Computed values

[DFT (PBEsol)] Sc2GaAlO6 (space group No. 187): V/N = 10.6 Å³/atom
[optB88-vdW] rock-salt VC (space group Fm-3m), at 5 GPa: V/N = 8.9 Å³/atom; vs measured: VC (Fm-3m) at ambient pressure: volume = 9.14 Å³/atom (diffraction)
[PET-OMat-S (machine-learned potential)] LuCoMnO4 (space group R3m), -4.5% biaxial strain in the (0001) plane: V/N = 11.8 Å³/atom
[PET-OMat-S (machine-learned potential)] Cu2Pt (space group No. 71): V/N = 13.2 Å³/atom